{"compound": "ordered Cd0.5Zn0.5S0.5Se0.5", "space_group": "P3m1", "system": "(0001) in-plane biaxial strain of -1.6%", "method": "DFT-r2SCAN", "E(ε) − E(0) [meV atom⁻¹]": 4.283, "average of the two in-plane principal stresses (tension taken as positive) [GPa]": -1.816}
{"compound": "MnZnCl2", "space_group": "C2/m", "method": "DFT-HSE06", "remark": "doubtful: it relaxed to a cell whose proportions differ from the given one's by over 8%", "total magnetic moment per atom [μ_B/atom]": 0.00}
{"compound": "Ag2HgSiS2Se2", "space_group": "C2", "method": "PET-OMat-S (machine-learned potential)", "heat of formation [eV atom⁻¹]": -0.29}
{"compound": "Ti2Pb", "space_group": "Cmcm", "method": "MACE-MPA-0 (machine-learned potential)", "lowest ω_opt(Γ) (< 0 if imaginary) [cm^-1]": 55.97}
{"compound": "ScNb2Pt6Ni3", "space_group": "C2/m", "method": "DFT-r2SCAN", "heat of formation [eV atom⁻¹]": -0.68}
{"compound": "VNO2F6", "space_group": "Cmmm", "system": "under 2 GPa", "method": "PET-OMat-S+D3(BJ) (machine-learned potential)", "remark": "without LO-TO splitting", "highest phonon wavenumber at q = 0 (without LO–TO splitting) [cm^-1]": 2457}
{"compound": "Mg2HfRh4In", "space_group": "P4/mmm", "method": "DFT-PBEsol", "volume per atom [Å^3/atom]": 15.5}
{"compound": "fluorite calcium difluoride", "method": "r2SCAN+D4", "volume per atom [Å^3/atom]": 13.3, "measured": "volume = 13.50 Å³/atom (100 K, diffraction)"}